Calculated properties

formula & space group & system & functional & result & experiment \\
\hline
GaAlAs2 & P3m1, #156 & - & GW (G0W0@PBE) & calculated band gap 1.5 eV & - \\
CdCl2-type CdBr2 & - & +1.5% uniaxial strain along [11-20] & r²SCAN+D3(BJ) & strain energy per atom 0.705 meV per atom; uniaxial stress σ (positive in tension) 0.603 GPa & - \\
NbMoCN & P3m1 & - & PBEsol & Debye temperature (elastic) 749.9 K & - \\
rocksalt BaTe & Fm-3m, #225 & - & TPSS & calculated Eg^dir 2.080 eV & - \\
Ta & Im-3m, #229 & +0.5% biaxial strain in the (001) plane & PET-MAD-S 1.6 (machine-learned potential) & strain energy per atom 0.373 meV per atom; ⟨σ∥⟩ (tension positive) 0.607 GPa & - \\
Ni3SnIn2 & P-6m2, #187 & - & PBEsol & formation enthalpy -0.3 eV atom⁻¹ & - \\
Al3BN2P2 & P-4m2, #115 & +2.4% uniaxial strain along [001] & HSE06 & calculated Eg^dir 1.094 eV & - \\
Ru3Pt & P-6m2 & - & PBEsol & theoretical density 15.02 g/cm^3; average nearest-neighbour interatomic distance 2.618 Å; lattice parameter along the a axis 2.711 Å; cell length c 8.652 Å; ⟨d⟩ from the Pt site to its 12 NNs 2.733 Å & - \\
CdHgSe2 & P-4m2, #115 & - & PBEsol & Voigt–Reuss–Hill shear modulus 14.40 GPa; E_VRH 39.54 GPa; highest Γ-point phonon frequency of the simulation cell 182.3 cm^-1; energy relative to the composition-weighted average of HgSe and CdSe in their F-43m forms 4.437 meV per atom; ν (Hill average) 0.373; longitudinal acoustic velocity (polycrystalline average) 3.222 km s⁻¹ & - \\
calcite-type LuBO3 & - & - & LDA & V/N 11 Å³/atom & volume = 11.31 Å³/atom (diffraction) \\
Al4PSb3 & R3m, #160 & - & LAK & calculated Eg^dir 0.882 eV & - \\
SrGaGeH & P3m1, #156 & - & PET-OMAD-S (machine-learned potential) & Voigt–Reuss–Hill shear modulus 33.03 GPa; E_VRH 80.90 GPa; single-crystal elastic constant C11 120.1 GPa; single-crystal elastic constant C12 36.05 GPa; single-crystal elastic constant C13 25.19 GPa; single-crystal elastic constant C33 58.27 GPa & - \\